Calculated properties

Q: What does HSE06 hybrid DFT give for Co$_2$GaGe [Fm-3m]?
A: The average DOS within approximately ±0.2 eV of the Fermi level is 0.253 states/eV per atom, the spin polarisation near the Fermi level is -7.42 % and the maximum site-projected spin moment is 1.081 μB.

Task: estimate the HISS result for the (0 0 1) face of Ag$_4$Cu$_3$ [C2/m] (15.1 Å thick).
Answer: average DOS within approximately ±0.2 eV of the Fermi level 0.224 states/eV per atom

Task: estimate the r2SCAN meta-GGA result for LaVOSe$_2$ [C2/m] (remark: doubtful).
Answer: average DOS within approximately ±0.2 eV of the Fermi level 0.150 states/eV per atom

Task: estimate the DFT (PBEsol) result for UGeTe [I4/mmm].
Answer: average DOS within approximately ±0.2 eV of the Fermi level 2.249 states/eV per atom, spin polarisation near the Fermi level 78.99 % and maximum site-projected spin moment 1.643 μB
Measurements on it find an ordered moment of 1.5 μB (for U, 4 K, neutron powder diffraction).